| formula | space group | functional | remark | compression modulus [GPa] | measured |
|---|---|---|---|---|---|
| WReS₂Se₂ | P-6m2, #187 | optB88-vdW | - | 49 | - |
| ordered Ti₀.₅Hf₀.₅S₂ | P3m1, #156 | PET-OMAD-S+D3(BJ) (machine-learned potential) | - | 47 | - |
| WSSe | R3m, #160 | LDA | - | 66 | - |
| chalcopyrite silver gallium ditelluride | - | r2SCAN | - | 46 | bulk modulus 41.2 GPa (by x-ray diffraction under pressure, on a powder) |
| Ga6Se7 | P21/m | PET-OMAD-S (machine-learned potential) | doubtful: it relaxed to a cell whose proportions differ from the given one's by over 8% | 33 | - |
| Pb₂CGe | P-4m2, #115 | PET-OMat-S (machine-learned potential) | - | 53 | - |
| TaZr₃N₄ | R-3m, #166 | PET-OMat-S (machine-learned potential) | - | 258 | - |
| Mg₃GaN | Pm-3m, #221 | RPBE | - | 68 | - |